Simulation summary

When CdFe2O4 spinel ferrite (geometry optimized at the r²SCAN+U level) is calculated with G0W0@r2SCAN+U, the computed energy band gap is 3.6 eV. Measurements on it find a band gap of 2.3 eV. When C15 HfCo2 is calculated with GGA-PBEsol, the formation energy is -0.4 eV atom⁻¹. Measurements on it find a formation enthalpy of -118.2 kJ/mol (298 K, direct synthesis calorimetry).